DFT results

EuAgAs (space group P63/mmc), neutral As vacancy, 24-atom cell / PBE / mean outward shift of the defect site's first shell of neighbours: -0.281 Å / largest shift of a host atom: 0.281 Å
trigonal Ga2AlN3 (space group P3m1, #156), (11-20) surface, 6.4 Å thick film / HSE06 / calculated band gap: 2.97 eV; vs experiment: Ga2AlN3 (alloy, P63mc): band gap = 4.09 eV (film, photoluminescence peak)
Ti2SiGe (space group C2/m), neutral Ge vacancy, 32-atom cell, from the pure elements / PBE / defect formation energy: 1.96 eV
hexagonal CrNbC2 (space group P-6m2, #187), (11-20) surface, 5.8 Å thick film / PBE (remark: doubtful) / work function: 3.81 eV
monoclinic ordered Sc0.75Al0.25N (space group C2/m, #12) / SevenNet-l3i5 (machine-learned potential) / shear modulus (Hill average): 123.6 GPa / Young's modulus (Hill average): 308.9 GPa / Poisson's ratio (Hill average): 0.249 / longitudinal speed of sound in a polycrystal: 9.429 km/s / transverse speed of sound in a polycrystal: 5.449 km/s / elastic Debye temperature: 813.2 K
Li2AgAl (space group F-43m), (110) surface, 6.6 Å film / PBE (remark: doubtful: it includes the strain energy of another functional's geometry) / surface energy: 0.91 J/m2
monoclinic Be2Si2As3P (space group Pm, #6), Si-site Sb (Sb(Si)) (next to 2 As and 2 P), site fraction 1/8 / PBE (remark: doubtful: it includes the strain energy of another functional's geometry) / substitution energy: 1.28 eV
1T-TiSe2 (space group P-3m1, #164), neutral Li interstitial defect (Li(i)), 27-atom supercell, Se-rich conditions / PBE+D3(BJ) / defect formation energy: -1.79 eV